Calculations on AgCo3CrSe5 (R3m, #160) with r2SCAN yield a cell volume per atom of 21.3 A^3/atom.
Experiment gives BeLiSb (P63mc) a volume of 16.78 Å³/atom (diffraction). With r2SCAN, we obtain for BeLiSb (F-43m, #216) a cell volume per atom of 17.0 A^3/atom.
With r2SCAN+rVV10, we obtain for Ba2NaO10Ta3 (I-4m2, #119) a cell volume per atom of 14.7 A^3/atom.
With r2SCAN, we obtain for CuLuO2 (P6_3/mmc, #194) a cell volume per atom of 14.5 A^3/atom.
With r2SCAN+rVV10, we obtain for LiO6RbSb2 (P-1, #2) a cell volume per atom of 13.8 A^3/atom.
Calculations on TcO2·2H2O (C2/c, #15) with r2SCAN yield a cell volume per atom of 7.8 A^3/atom.
Calculations on FeMgMo2O8 (C2/m, #12) with r2SCAN+U yield a cell volume per atom of 12.8 A^3/atom.
With r2SCAN+rVV10, we obtain for BiK2Na (Fm-3m, #225) a cell volume per atom of 37.0 A^3/atom.
With HSE06, we obtain for Na3O5PZn (Pna2_1, #33) a cell volume per atom of 13.2 A^3/atom.
Calculations on LiMgNiH6 (F-43m) with r2SCAN yield a cell volume per atom of 7.0 A^3/atom.
Calculations on NiAlBO4 (Pnma) with r2SCAN+U yield a cell volume per atom of 8.6 A^3/atom.
When HgCr2O4 (Fd-3m) is measured, the volume is 11.53 Å³/atom (293 K, diffraction). With r2SCAN+U+rVV10, we obtain for HgCr2O4 (Fd-3m) a cell volume per atom of 11.6 A^3/atom.
Calculations on MnMo2O7 (P-6m2, #187) with r2SCAN yield a cell volume per atom of 21.5 A^3/atom.
In the lab, BeF2 (P6222) shows a volume of 12.43 Å³/atom (diffraction). With PBE, we obtain for beryllium difluoride (Imm2, #44) a cell volume per atom of 20.4 A^3/atom.
Calculations on Y3AsTe2Cl2 (Cmmm) with r2SCAN yield a cell volume per atom of 30.9 A^3/atom.
Calculations on Ag2CuTe2Tl (P-1, #2) with r2SCAN+rVV10 yield a cell volume per atom of 25.0 A^3/atom.